Simulation summary

monoclinic LiNiS2 in #12, pressure: 6 GPa by PBEsol => lattice constant a 5.755 Å, lattice constant b 3.320 Å, lattice constant c 5.477 Å, density 4.118 g/cm³, mean distance to the nearest neighbour 2.310 Å, mean distance from the Ni site to its 6 nearest neighbours 2.261 Å
FeCuGa2 in P4/mmm, -2.4% uniaxial strain along [001] by PBEsol => lattice constant a 3.977 Å, lattice constant c 3.133 Å, density 8.675 g/cm³, mean distance to the nearest neighbour 2.531 Å, shortest distance from Fe to its first shell of neighbours 2.531 Å, longest distance from Fe to its first shell of neighbours 2.812 Å
orthorhombic S8Ti5Zr in #65 by r2SCAN => lattice constant a 7.003 Å, lattice constant b 9.745 Å, lattice constant c 7.036 Å, density 4.061 g/cm³, mean distance to the nearest neighbour 2.455 Å, shortest distance from Ti to its first shell of neighbours 2.430 Å
tetragonal NiPdSn2 in #99, (001) biaxial strain, ε = +4.5% by r2SCAN => lattice constant a 3.824 Å, lattice constant c 5.253 Å, density 8.700 g/cm³, mean distance to the nearest neighbour 2.596 Å, shortest distance from Ni to its first shell of neighbours 2.615 Å, longest distance from Ni to its first shell of neighbours 2.818 Å
β-InSe, pressure: 2 GPa by HSE06+D3 => lattice constant a 3.967 Å, lattice constant c 16.47 Å, density 5.735 g/cm³, mean distance to the nearest neighbour 2.617 Å, shortest distance from Se to its first shell of neighbours 2.617 Å, longest distance from Se to its first shell of neighbours 2.617 Å [expt.: InSe (P63/mmc) at ambient pressure: a = 4, c = 16.62 Å (powder, X-ray diffraction); InSe (hexagonal, P63/mmc) at ambient pressure: density = 5.55 g/cm³]
tetragonal Al4As5Ga in #119 by HSE06 => lattice constant a 4.016 Å, lattice constant c 28.35 Å, density 4.011 g/cm³, mean distance to the nearest neighbour 2.457 Å
rhombohedral InPd6 in #148 by r2SCAN => lattice constant a 11.67 Å, lattice constant c 2.796 Å, density 11.38 g/cm³, mean distance to the nearest neighbour 2.691 Å
hexagonal AlCo5 in #189 by PBEsol => lattice constant a 4.294 Å, lattice constant c 4.022 Å, density 8.318 g/cm³, mean distance to the nearest neighbour 2.460 Å, shortest distance from Al to its first shell of neighbours 2.479 Å, longest distance from Al to its first shell of neighbours 2.485 Å
orthorhombic S3Zr in #63, uniaxial strain ε = +1.5% along [001] by HSE06+D3 => lattice constant a 5.105 Å, lattice constant b 18.44 Å, lattice constant c 3.675 Å, density 3.598 g/cm³, mean distance to the nearest neighbour 2.327 Å, shortest distance from Zr to its first shell of neighbours 2.605 Å [expt.: unstrained S3Zr (monoclinic, P21/m): density = 3.66 g/cm³ (298 K)]
Hg2CdSeTe2 in P3m1 by r2SCAN => lattice constant a 4.554 Å, lattice constant c 11.14 Å, density 7.036 g/cm³, mean distance to the nearest neighbour 2.763 Å
rutile O2W in #136 by r2SCAN => lattice constant a 4.979 Å, lattice constant c 2.686 Å, density 10.77 g/cm³, mean distance to the nearest neighbour 1.970 Å, shortest distance from W to its first shell of neighbours 1.970 Å, longest distance from W to its first shell of neighbours 2.052 Å [expt.: O2W (MoO2 type, monoclinic, P21/c): density = 10.82 g/cm³ (X-ray)]
tetragonal Pb3Se5Sn2 in #139 by r2SCAN => lattice constant a 4.326 Å, lattice constant c 30.59 Å, density 7.272 g/cm³, mean distance to the nearest neighbour 3.024 Å
chalcopyrite AlCuSe2, uniaxial strain ε = +1% along [001] by HSE06 => lattice constant a 5.608 Å, lattice constant c 11.14 Å, density 4.708 g/cm³, mean distance to the nearest neighbour 2.412 Å, shortest distance from Cu to its first shell of neighbours 2.446 Å, longest distance from Cu to its first shell of neighbours 2.446 Å [expt.: unstrained AlCuSe2 (I-42d): a = 5.61 Å (298 K); unstrained AlCuSe2 (chalcopyrite, I-42d): density = 4.7 g/cm³]
monoclinic Bi2ClS3ScSe in #8, (001) biaxial strain, ε = -0.75% by HSE06 (remark: doubtful: a label or description may not fit the structure that was computed) => lattice constant a 12.56 Å, lattice constant c 9.643 Å, density 5.576 g/cm³, mean distance to the nearest neighbour 2.684 Å, shortest distance from Cl to its first shell of neighbours 3.131 Å, longest distance from Cl to its first shell of neighbours 4.087 Å
ScNi2Si3 in I4/mmm by r2SCAN => lattice constant a 3.784 Å, lattice constant c 23.55 Å, density 4.856 g/cm³, mean distance to the nearest neighbour 2.344 Å
monoclinic BF2 in #14, pressure: 1 GPa by HSE06+D3 => lattice constant a 4.607 Å, lattice constant b 6.530 Å, lattice constant c 6.083 Å, density 2.147 g/cm³, mean distance to the nearest neighbour 1.322 Å, shortest distance from B to its first shell of neighbours 1.319 Å [expt.: BF2 (P21/c): a = 4.826 Å (single crystal, single-crystal X-ray diffraction, on the paper's own axes); BF2 (monoclinic, P21/c) at ambient pressure: density = 1.92 g/cm³ (calculated from crystal structure)]
orthorhombic PtRu7 in #42 by PBEsol => lattice constant a 5.399 Å, lattice constant b 8.553 Å, lattice constant c 9.357 Å, density 13.88 g/cm³, mean distance to the nearest neighbour 2.633 Å
rhombohedral Ge2MnTe4 in #166 by r2SCAN+rVV10 => lattice constant a 3.997 Å, lattice constant c 41.35 Å, density 6.189 g/cm³, mean distance to the nearest neighbour 2.761 Å, shortest distance from Mn to its first shell of neighbours 2.769 Å, longest distance from Mn to its first shell of neighbours 2.769 Å
orthorhombic MgO5V2 in #63, uniaxial strain ε = -1.2% along [001] by r2SCAN => lattice constant a 3.690 Å, lattice constant b 10.02 Å, lattice constant c 10.86 Å, density 3.409 g/cm³, mean distance to the nearest neighbour 1.802 Å, shortest distance from O to its first shell of neighbours 1.633 Å [expt.: MgO5V2 (Cmcm): a = 3.692 Å (X-ray diffraction, on the paper's own axes)]
monoclinic La4N2O3 in #12 by HSE06 => lattice constant a 12.18 Å, lattice constant b 3.683 Å, lattice constant c 9.371 Å, density 6.069 g/cm³, mean distance to the nearest neighbour 2.396 Å, β of the conventional cell 124.7 °
tetragonal Ga2Ge2NY2 in #139 by r2SCAN => lattice constant a 4.267 Å, lattice constant c 14.46 Å, density 6.013 g/cm³, mean distance to the nearest neighbour 2.383 Å
rhombohedral AgCO3 in #167, (0001) biaxial strain, ε = +2% by r2SCAN => lattice constant a 5.063 Å, lattice constant c 15.53 Å, density 4.851 g/cm³, mean distance to the nearest neighbour 1.494 Å, shortest distance from Ag to its first shell of neighbours 2.314 Å, longest distance from Ag to its first shell of neighbours 2.314 Å
Sn2Ge2Si3 in R3m, +0.8% biaxial strain in the (0001) plane by r2SCAN => lattice constant a 4.156 Å, lattice constant c 70.58 Å, density 4.407 g/cm³, mean distance to the nearest neighbour 2.465 Å, shortest distance from Ge to its first shell of neighbours 2.386 Å, longest distance from Ge to its first shell of neighbours 2.638 Å
Hf6NO in P-3, +1% biaxial strain in the (0001) plane by r2SCAN => lattice constant a 5.619 Å, lattice constant c 15.33 Å, density 13.09 g/cm³, mean distance to the nearest neighbour 2.239 Å, shortest distance from N to its first shell of neighbours 2.225 Å, longest distance from N to its first shell of neighbours 2.245 Å